Computed values

formula	space group	system	observed	functional	result
HfTaZr2Nb2N6	P3m1	1 + 1 superlattice	-	PET-OMat-S (machine-learned potential)	arithmetic mean of the Voigt and Reuss shear moduli 105.3 GPa; Hill Young's modulus EH 279.0 GPa; C11 397.4 GPa; C12 178.8 GPa; C13 223.1 GPa; C33 350.5 GPa
ordered Sr₀.₅Ca₀.₅H₂	P4/mmm	1/1 superlattice	-	GGA-PBE	arithmetic mean of the Voigt and Reuss shear moduli 28.05 GPa; Hill Young's modulus EH 67.79 GPa; VRH Poisson's ratio 0.208; aggregate compressional wave velocity VP 5.645 km/s; polycrystalline transverse sound velocity 3.426 km/s; Debye temperature (elastic) 454.5 K
BaAgBi	P63/mmc	-	-	GGA-PBE	arithmetic mean of the Voigt and Reuss shear moduli 20.91 GPa; Hill Young's modulus EH 51.87 GPa; C11 76.72 GPa; C12 29.09 GPa; C13 15.30 GPa; C33 43.37 GPa
Al4P3As	Amm2	-	-	GFN1-xTB (tight binding)	arithmetic mean of the Voigt and Reuss shear moduli 35.75 GPa; Hill Young's modulus EH 91.61 GPa; highest Γ-point phonon frequency of the simulation cell 384.5 cm-1; VRH Poisson's ratio 0.281; HV (empirical estimate) 5.399 GPa; aggregate compressional wave velocity VP 6.629 km/s
PdPtSi₂	Pmn2₁	2/2 superlattice	-	PET-MAD-S 1.6 (machine-learned potential)	arithmetic mean of the Voigt and Reuss shear moduli 67.61 GPa; Hill Young's modulus EH 177.2 GPa; VRH Poisson's ratio 0.310; aggregate compressional wave velocity VP 4.978 km/s; polycrystalline transverse sound velocity 2.610 km/s; Debye temperature (elastic) 352.7 K
ordered Cd₀.₅Hg₀.₅As₂	F222	1/1 superlattice	-	PET-OMAD-S (machine-learned potential)	arithmetic mean of the Voigt and Reuss shear moduli 16.74 GPa; Hill Young's modulus EH 44.00 GPa; highest Γ-point phonon frequency of the simulation cell 246.8 cm-1; VRH Poisson's ratio 0.314; aggregate compressional wave velocity VP 3.023 km/s; polycrystalline transverse sound velocity 1.573 km/s
MgO₆Si₂Zn	Cm	1/1 superlattice	-	SevenNet-l3i5 (machine-learned potential)	arithmetic mean of the Voigt and Reuss shear moduli 48.01 GPa; Hill Young's modulus EH 130.8 GPa; highest Γ-point phonon frequency of the simulation cell 914.8 cm-1; VRH Poisson's ratio 0.362; aggregate compressional wave velocity VP 7.367 km/s; polycrystalline transverse sound velocity 3.427 km/s
CdMgS₃TeZn₂	Pmm2	1/1 superlattice	-	PET-MAD-S 1.6+D3(BJ) (machine-learned potential)	arithmetic mean of the Voigt and Reuss shear moduli 23.01 GPa; Hill Young's modulus EH 61.38 GPa; highest Γ-point phonon frequency of the simulation cell 365.8 cm-1
MoWO6	P21/m	2 + 2 superlattice	-	SevenNet-0 (machine-learned potential)	arithmetic mean of the Voigt and Reuss shear moduli 79.48 GPa; Hill Young's modulus EH 203.8 GPa
B3 AlSb	-	-	shear modulus 31.9 GPa, Young's modulus 79.4 GPa (zincblende, isotropic polycrystal average), C11 89.39 GPa (sphalerite, 300 K, ultrasonic wave propagation), C12 44.3 GPa (cubic ZnS structure), C44 41.6 GPa (cubic ZnS structure), Poisson's ratio 0.26 (polycrystal, 298 K)	GGA-PBEsol	arithmetic mean of the Voigt and Reuss shear moduli 28.79 GPa; Hill Young's modulus EH 72.56 GPa; C11 77.52 GPa; C12 36.86 GPa; C44 36.35 GPa; VRH Poisson's ratio 0.260
AlGaN₄Sc₂	P3m1	1/1 superlattice	-	PET-OMAD-S (machine-learned potential)	arithmetic mean of the Voigt and Reuss shear moduli 61.91 GPa; Hill Young's modulus EH 164.3 GPa; C11 258.4 GPa; C12 118.0 GPa; C13 119.1 GPa; C33 203.0 GPa
CrMoN₄W₂	P3̄m1	1/1 superlattice	-	MACE-MPA-0 (machine-learned potential)	arithmetic mean of the Voigt and Reuss shear moduli 185.9 GPa; Hill Young's modulus EH 484.3 GPa; highest Γ-point phonon frequency of the simulation cell 622.4 cm-1; VRH Poisson's ratio 0.303; aggregate compressional wave velocity VP 7.320 km/s; polycrystalline transverse sound velocity 3.895 km/s
Cd3ZnS2Te2	Pm	-	-	PET-MAD-S 1.6 (machine-learned potential)	arithmetic mean of the Voigt and Reuss shear moduli 16.50 GPa; Hill Young's modulus EH 44.31 GPa; highest Γ-point phonon frequency of the simulation cell 267.8 cm-1; VRH Poisson's ratio 0.343; aggregate compressional wave velocity VP 3.617 km/s; polycrystalline transverse sound velocity 1.768 km/s
BaCaClN	R3m	-	-	GGA-PBE	arithmetic mean of the Voigt and Reuss shear moduli 22.92 GPa; Hill Young's modulus EH 59.06 GPa; C11 79.72 GPa; C12 33.64 GPa; C13 25.67 GPa; C33 89.18 GPa
CN₂Nb₂Ti	Pm	-	-	PET-OMAD-S (machine-learned potential)	arithmetic mean of the Voigt and Reuss shear moduli 129.4 GPa; Hill Young's modulus EH 330.8 GPa; highest Γ-point phonon frequency of the simulation cell 741.4 cm-1; VRH Poisson's ratio 0.278; aggregate compressional wave velocity VP 7.854 km/s; polycrystalline transverse sound velocity 4.357 km/s
GeLaSi	P2/c	2/2 superlattice	-	PET-MAD-S 1.6 (machine-learned potential)	arithmetic mean of the Voigt and Reuss shear moduli 19.71 GPa; Hill Young's modulus EH 53.60 GPa; VRH Poisson's ratio 0.360; aggregate compressional wave velocity VP 3.909 km/s; polycrystalline transverse sound velocity 1.828 km/s; Debye temperature (elastic) 217.1 K
GePdPtSi	Pmn2₁	2/2 superlattice	-	PET-OMat-S (machine-learned potential)	arithmetic mean of the Voigt and Reuss shear moduli 50.45 GPa; Hill Young's modulus EH 135.3 GPa
CoFeNi₂PdPt₃	Pmm2	1/1 superlattice	-	SevenNet-0 (machine-learned potential)	arithmetic mean of the Voigt and Reuss shear moduli 56.80 GPa; Hill Young's modulus EH 155.2 GPa; highest Γ-point phonon frequency of the simulation cell 207.6 cm-1
HgNb₃	Pm3̄n	-	-	SevenNet-0 (machine-learned potential)	arithmetic mean of the Voigt and Reuss shear moduli 43.32 GPa; Hill Young's modulus EH 120.2 GPa; C11 260.0 GPa; C12 137.5 GPa; C44 34.25 GPa; highest Γ-point phonon frequency of the simulation cell 171.0 cm-1
ordered Ba₀.₅Sr₀.₅Cl₂	Pmmn	2/2 superlattice	-	PET-MAD-S 1.6 (machine-learned potential)	arithmetic mean of the Voigt and Reuss shear moduli 13.38 GPa; Hill Young's modulus EH 35.62 GPa; VRH Poisson's ratio 0.331; aggregate compressional wave velocity VP 4.000 km/s; polycrystalline transverse sound velocity 2.010 km/s; Debye temperature (elastic) 214.5 K
AgCuPdSn	Pm	1/1 superlattice	-	PET-OMat-S (machine-learned potential)	arithmetic mean of the Voigt and Reuss shear moduli 21.24 GPa; Hill Young's modulus EH 59.78 GPa; highest Γ-point phonon frequency of the simulation cell 179.3 cm-1; VRH Poisson's ratio 0.407; aggregate compressional wave velocity VP 3.705 km/s; polycrystalline transverse sound velocity 1.468 km/s
Cd₂HgS₂Se₂Zn	R3m	1/1 superlattice	-	PET-OMAD-S (machine-learned potential)	arithmetic mean of the Voigt and Reuss shear moduli 17.89 GPa; Hill Young's modulus EH 48.64 GPa; C11 85.19 GPa; C12 43.53 GPa; C13 40.70 GPa; C33 97.93 GPa
GeS₂Se₂Zn₂	P4̄2m	2/2 superlattice	-	PET-MAD-S 1.6+D3(BJ) (machine-learned potential)	arithmetic mean of the Voigt and Reuss shear moduli 26.61 GPa; Hill Young's modulus EH 66.81 GPa; VRH Poisson's ratio 0.255; aggregate compressional wave velocity VP 4.236 km/s; polycrystalline transverse sound velocity 2.428 km/s; Debye temperature (elastic) 285.1 K
Cd₂HgSe₂Te₂Zn	Pm	1/1 superlattice	-	Stillinger-Weber (force field)	arithmetic mean of the Voigt and Reuss shear moduli 23.54 GPa; Hill Young's modulus EH 61.36 GPa; VRH Poisson's ratio 0.303; aggregate compressional wave velocity VP 3.609 km/s; polycrystalline transverse sound velocity 1.918 km/s; Debye temperature (elastic) 206.9 K
ordered Hf₀.₅Zr₀.₅Cl₄	P2	1/1 superlattice	-	MACE-MPA-0+D3(BJ) (machine-learned potential)	arithmetic mean of the Voigt and Reuss shear moduli 7.34 GPa; Hill Young's modulus EH 18.65 GPa; highest Γ-point phonon frequency of the simulation cell 388.2 cm-1; VRH Poisson's ratio 0.271
GeNiRuSi	P1	2/2 superlattice	-	MACE-MPA-0 (machine-learned potential)	arithmetic mean of the Voigt and Reuss shear moduli 74.16 GPa; Hill Young's modulus EH 194.5 GPa; highest Γ-point phonon frequency of the simulation cell 356.1 cm-1
AgAsBa	P6₃/mmc	-	-	GGA-PBEsol	arithmetic mean of the Voigt and Reuss shear moduli 32.72 GPa; Hill Young's modulus EH 81.25 GPa; C11 117.0 GPa; C12 37.83 GPa; C13 28.91 GPa; C33 66.71 GPa
AgCu₂Ni	P4/mmm	-	-	EAM (force field)	arithmetic mean of the Voigt and Reuss shear moduli 23.34 GPa; Hill Young's modulus EH 65.48 GPa; C11 127.1 GPa; C12 98.91 GPa; C13 108.6 GPa; C33 121.9 GPa
zinc-blende AsGa	-	-	shear modulus 46.6 GPa, Young's modulus 116 GPa, C11 118.8 GPa (zinc blende), C12 53.84 GPa (single crystal, 298 K), C44 59.9 GPa (zincblende, single crystal, 77 K), Poisson's ratio 0.24	GGA-PBEsol	arithmetic mean of the Voigt and Reuss shear moduli 43.23 GPa; Hill Young's modulus EH 107.4 GPa; C11 109.5 GPa; C12 49.22 GPa; C44 55.03 GPa; VRH Poisson's ratio 0.242
NaAgTe	P4/nmm	-	-	SevenNet-0 (machine-learned potential)	arithmetic mean of the Voigt and Reuss shear moduli 6.87 GPa; Hill Young's modulus EH 18.81 GPa; C11 35.76 GPa; C12 12.82 GPa; C13 20.46 GPa; C33 39.32 GPa
GePbSiSn	Pmm2	1/1 superlattice	-	SevenNet-0 (machine-learned potential)	arithmetic mean of the Voigt and Reuss shear moduli 13.20 GPa; Hill Young's modulus EH 36.45 GPa; highest Γ-point phonon frequency of the simulation cell 309.4 cm-1
AlAsGaInP₂	Pmm2	1/1 superlattice	-	PET-MAD-S 1.6 (machine-learned potential)	arithmetic mean of the Voigt and Reuss shear moduli 38.94 GPa; Hill Young's modulus EH 98.42 GPa; VRH Poisson's ratio 0.264; HV (empirical estimate) 5.881 GPa; aggregate compressional wave velocity VP 5.367 km/s; polycrystalline transverse sound velocity 3.041 km/s